Calculated properties

Crystal & Space group & Case & Theory & Remark & Result & expt. \\
\hline
Li$_2$AuGa & F$\bar{4}$3m, cubic & - & AM05 & doubtful: it includes the strain energy of another functional's geometry & ΔH$_f$ -0.49 eV/atom & - \\
Li2TaNbO6 & R-3 & (11-20) surface, 10.4 Å film & HSE06@PBE & doubtful: the cells may differ in a second way, such as a distortion that only some of them made, so their differences needn't come from the stated change & theoretical energy band gap 5.14 eV & - \\
BaAlSi & P$\bar{6}$m2, hexagonal & - & GGA-PBEsol & - & ΔH$_f$ -0.41 eV/atom & - \\
MnFeAl$_2$F$_{10}$ & C2/m, monoclinic & - & HSE06 hybrid DFT & - & largest atomic spin magnetic moment 4.190 μB & - \\
(11$\bar{2}$0)-oriented CoNi surface & P$\bar{6}$m2, hexagonal & 8.6 Å thick layer & DFT-LDA & - & work function 4.86 eV & - \\
defect chalcopyrite CdGa$_2$Se$_4$ & - & neutral missing Se atom (VSe), biaxial ε$_∥$ = +3% on (001), 35 atoms/cell & PBE0@PBE & - & theoretical largest gap near E$_F$ 2.967 eV; theoretical E$_{gap}$ (HOMO-LUMO) 2.967 eV & undoped CdGa2Se4 (I-4): band gap 2.43 eV \\
ordered Zr$_{0.5}$Ti$_{0.5}$Si$_2$ & P2/c, monoclinic & neutral Zr antisite on the Ti site (ZrTi), supercell size: 36 atoms, reference: pure elements & GGA-PBEsol & - & defect formation energy 0.00 eV & - \\
K$_3$NbSe$_4$ & R3c, rhombohedral & - & GGA-PBE & - & orientationally averaged effective hole mass (harmonic average) 1.140 m_0 & - \\
Al4TeSeS2 & P3m1 & - & PBE+D3(BJ) & - & a 3.723 Å; unit-cell parameter c 16.16 Å & - \\
(010)-oriented RhCo surface & Amm2, orthorhombic & 7.4 Å thick layer & r2SCAN meta-GGA & - & D(E$_F$) 0.998 states/eV per atom; spin polarization P close to the Fermi level -55.39 %; largest atomic spin magnetic moment 2.188 μB & - \\
(001)-oriented KAgSiO$_3$ surface & C2/c, monoclinic & 7.5 Å thick layer & PBE0@PBE & - & CBM depth below vacuum 2.12 eV & - \\
ordered In$_{0.5}$Al$_{0.5}$N & R3m, rhombohedral & S at the N position (SN) (next to 1 Al and 3 In), 1 out of 14 & DFT-LDA & doubtful: it includes the strain energy of another functional's geometry & substitutional energy 1.99 eV & - \\
LaRhSi3 & I4mm & (100) surface, 8.5 Å film & GGA-PBEsol & - & surface energy per unit area 1.34 J/m² & - \\
(0001)-oriented Ce$_2$O$_3$ surface & P$\bar{3}$m1, trigonal & 11.9 Å thick layer & GGA-PBEsol & - & surface energy per unit area 0.82 J/m² & - \\
Al$_2$Se$_3$ & Cc, monoclinic & Sb at the Se position (SbSe) (site 1 of 3), doped with 5.56% antimony & GGA-PBEsol & doubtful & net spin magnetic moment per cell 0.332 μB; largest atomic spin magnetic moment 0.095 μB & - \\
TiVO$_4$ & P$\bar{4}$2$_1$m, tetragonal & - & r2SCAN meta-GGA & - & density of states within about 0.4 eV of the Fermi energy 0.352 states/eV per atom; spin polarization P close to the Fermi level 99.58 %; largest atomic spin magnetic moment 1.022 μB & - \\
ordered In$_{0.5}$Ga$_{0.5}$Se$_{0.5}$Te$_{0.5}$ & R3m, rhombohedral & two-dimensional (2D) nanosheet, 2-layer stack & PET-OMAD-S+D3(BJ) (machine-learned potential) & - & cleavage energy E$_{cl}$ 0.51 J/m² & - \\
Ge3 S1 Se1 Te1 (010) surface & Cm, no. 8 & 8.0 Å thick film & RPBE & - & ionization energy 4.88 eV & - \\
ordered AlP$_{0.25}$As$_{0.5}$Sb$_{0.25}$ & R3m, rhombohedral & - & r2SCAN meta-GGA & - & theoretical energy band gap 0.73 eV & - \\
InBr & Cmcm & sheet, 2 layers & PBE0@PBE & - & CBM depth below vacuum 2.48 eV & - \\
Ga2AlNAs2 & I-4m2 & (100) surface, 7.6 Å film & r2SCAN meta-GGA & doubtful: the gap is so narrow that the bands may be crossed or inverted & theoretical minimum direct band gap 0.058 eV & - \\
Pt$_4$Pd & C2/m, monoclinic & - & PW91 & doubtful: it includes the strain energy of another functional's geometry & ΔH$_f$ 0.00 eV/atom & - \\
ordered MgGe$_{0.5}$Si$_{0.5}$N$_2$ & Pc, monoclinic & - & r²SCAN0 & - & theoretical largest gap near E$_F$ 5.951 eV; theoretical E$_{gap}$ (HOMO-LUMO) 5.951 eV & - \\
(100)-oriented Ga$_2$AlNP$_2$ surface & Imm2, orthorhombic & 5.4 Å thick layer & HSE06@PBE & - & CBM depth below vacuum 4.53 eV & - \\
Sn6Ge3Si5 & P1 & Al substituting for Sn (site 5 of 6), 1 in 12 & r2SCAN meta-GGA & doubtful & density of states within about 0.4 eV of the Fermi energy 0.091 states/eV per atom & - \\
ordered Si$_{0.5}$Ge$_{2.5}$N$_4$ & Pm, monoclinic & neutral missing N atom (VN) (site 2 of 8), supercell size: 28 atoms, reference: pure elements & PBE+D3(BJ) & doubtful: it includes the strain energy of another functional's geometry & defect formation energy 2.53 eV & - \\
(110)-oriented cubic K$_3$Sb surface & - & 5.9 Å thick layer & GGA-PBEsol & - & CBM depth below vacuum 2.02 eV & K3Sb (cubic, Fm-3m): electron affinity 0.9 eV (p-type) \\
(10$\bar{1}$0)-oriented 2H-ZnS surface & - & 6.7 Å thick layer & GGA-PBE & - & theoretical energy band gap 2.34 eV & bulk ZnS (2H, P63mc): band gap 3.91 eV (2 K, gap at Gamma) \\
AlCu & P4/mmm, tetragonal & - & GGA-PBE & - & ρλ figure of merit for c-axis transport 5.946 10⁻¹⁶ Ω m² & - \\
TaMoS$_4$ & - & P at the S position (PS) (next to 1 Mo and 2 Ta) in a sheet, doped with 12.5% phosphorus & optB86b-vdW & doubtful & work function 6.07 eV & - \\
(111)-oriented NiCu$_2$ surface & Fm$\bar{3}$m, cubic & 9.3 Å thick layer & MEAM (force field) & - & surface energy per unit area 0.94 J/m² & - \\
Mg3Zn3S5Se & P3m1 & neutral S vacancy (site 3 of 5), 36-atom cell, from the pure elements & PET-OMat-S (machine-learned potential) & - & defect formation energy 4.20 eV & - \\